YSc3S6 (R-3, No. 148), temperature: 300, mass of: Y, mass: 45.0
functional: Boltzmann equation in r²SCAN+rVV10, with Y's mass set to 45
mean lattice thermal conductivity at 300 K by the Boltzmann equation in r2SCAN, with one element's mass changed: 3.65 W/(m K)
lattice thermal conductivity in its best direction at 300 K by the Boltzmann equation in r2SCAN, with one element's mass changed: 3.78 W/(m K)
lattice thermal conductivity in its worst direction at 300 K by the Boltzmann equation in r2SCAN, with one element's mass changed: 3.58 W/(m K)
ratio of the best direction's lattice thermal conductivity to the worst's at 300 K by the Boltzmann equation in r2SCAN, with one element's mass changed: 1.06
mean lattice thermal conductivity with one isotope of each element at 300 K by the Boltzmann equation in r2SCAN, with one element's mass changed: 3.65 W/(m K)
mean width of the phonons, as a share of their frequency, at 300 K by the Boltzmann equation in r2SCAN, with one element's mass changed: 2.10 %

Ti5ON4 (I4/m, No. 87)
functional: DFT (r2SCAN)
bulk modulus: 276 GPa

AgCuCdSiTe4 (I-4), (102) surface
functional: r²SCAN+rVV10
surface energy: 0.46 J/m2

ordered Hg0.5Zn0.5Se0.5S0.5 (R3m, No. 160), temperature: 300
functional: hybrid DFT (HSE06)
lattice thermal conductivity along c at 300 K by the Boltzmann equation in HSE06: 2.84 W/(m K)

Cu(NH3)2(C2N3)2 (P21/c, No. 14)
functional: r²SCAN+rVV10
volume: 10.8 Å³/atom
experiment: volume = 11.93 Å³/atom (298 K, diffraction)

Ti2ZnIn (P4/mmm, No. 123)
functional: DFT (r2SCAN)
bulk modulus: 105 GPa

ThHf2N4 (Cmcm)
functional: r²SCAN+rVV10
net moment: 0.00 μB/atom

LaAs2 (P21/c, No. 14)
functional: r²SCAN+rVV10
bulk modulus: 68 GPa